Simulation summary

Mn₃Rh₃PdSn (space group R3m) was studied in r²SCAN+rVV10, where its atomic volume equals 15 Å³ per atom.
K4Co3FeO8 (space group P1) was studied in r²SCAN+U, where its atomic volume equals 15 Å³ per atom.
BiCuSe₂ (space group Pnma) was studied in r²SCAN+rVV10, where its atomic volume equals 25 Å³ per atom.
Within r²SCAN+rVV10, CdPdCl₆ (space group C2) is found to have an atomic volume of 25 Å³ per atom.
RaCrO₃ (space group P6₃/mmc) was studied in r²SCAN+U, where its atomic volume equals 14 Å³ per atom.
Within HSEsol, SrCaS₂ (space group P4/mmm) is found to have an atomic volume of 25 Å³ per atom.
Ru₂Ge (space group Pnma) was studied in r²SCAN+rVV10, where its atomic volume equals 14 Å³ per atom.
Within r²SCAN, KNa₂CuO₂ (space group Pnnm) is found to have an atomic volume of 16 Å³ per atom.
In2TiBr6 (space group Fm-3m) was studied in GGA-PBE, where its atomic volume equals 32 Å³ per atom.
Within r²SCANh, HgAsO₃ (space group P3̄1m) is found to have an atomic volume of 16 Å³ per atom.
Sr₆Mn₃O₁₀ (space group Immm) was studied in r²SCAN+U, where its atomic volume equals 14 Å³ per atom.
Within PBE0, Cu(OH)F (space group P2₁/c) is found to have an atomic volume of 10 Å³ per atom. When it is measured, the volume is 9.87 Å³/atom (diffraction).
Within r²SCAN, UNSe (space group R3̄m) is found to have an atomic volume of 21 Å³ per atom.
Within r²SCAN, LaOs₂B₂C (space group I4/mmm) (without spin polarization) is found to have an atomic volume of 13 Å³ per atom.
MgVF₆ (space group P1̄) was studied in r²SCAN+U, where its atomic volume equals 12 Å³ per atom.
CaEr₂Se₄ (space group P2/m) was studied in r²SCAN+rVV10, where its atomic volume equals 27 Å³ per atom.
Within r²SCAN+rVV10, Pd3BrCl5 (space group P-1) is found to have an atomic volume of 23 Å³ per atom.
NaAuIn₂ (space group Cmcm) was studied in r²SCAN, where its atomic volume equals 23 Å³ per atom.
Rb₂SbBrCl₄ (space group Cm) was studied in r²SCAN+rVV10, where its atomic volume equals 32 Å³ per atom.
RbKPd (space group P63/mmc) was studied in r²SCAN, where its atomic volume equals 35 Å³ per atom.
Within GGA-PBE, Hf₅Ir₃ (space group P6₃/mcm) is found to have an atomic volume of 19 Å³ per atom.
Within GGA-PBE, W₃As₂O₁₂ (space group P31m) is found to have an atomic volume of 16 Å³ per atom.
Y₂Ni₁₁Be₆ (space group R3̄m) was studied in r²SCAN, where its atomic volume equals 11 Å³ per atom.
Within HSE, Li₂MnO₂ (space group Immm) is found to have an atomic volume of 10 Å³ per atom. In the lab, Li2MnO2 (P-3m1) shows a volume of 9.38 Å³/atom (diffraction).
PdUO₄ (space group P2₁/c) (without spin polarization) was studied in r²SCAN, where its atomic volume equals 14 Å³ per atom.
LiScSe₂ (space group Cmme) was studied in r²SCAN+rVV10, where its atomic volume equals 20 Å³ per atom.
CsNiO₂ (space group C2/m) was studied in r²SCAN, where its atomic volume equals 22 Å³ per atom.
CaIBr (space group I4/m) was studied in GGA-PBE, where its atomic volume equals 43 Å³ per atom.
Within r²SCAN, K₂NaNbO₄ (space group P2₁/m) is found to have an atomic volume of 17 Å³ per atom.
Within r²SCAN+D3, C₂H₅S₂Cl₉ (space group P1) is found to have an atomic volume of 21 Å³ per atom.
Lu(OH)₂Br (space group P2₁/m) was studied in r²SCAN+D4, where its atomic volume equals 12 Å³ per atom.
Within vdW-DF3-opt2, InOBr (space group Pmmn) is found to have an atomic volume of 21 Å³ per atom.